Formula	Space group	Case	Functional	Result	experimental value
rock-salt SnTe	-	at 2 gigapascals	DFT-LDA	volume 29.4 A^3/atom	SnTe (Fm-3m) at ambient pressure: volume = 31.55 Å³/atom (diffraction)
SnSi6C7	R3m, #160	-	GFN1-xTB (tight binding)	computed bandgap 2.01 eV	-
Y2In3AlN6	Cm	-	GGA-PBEsol	volume 12.6 A^3/atom	-
Fe2Al5Ge5	Cmcm, #63	-	GGA-PBE	magnetic moment per atom 0.00 μ_B/atom	-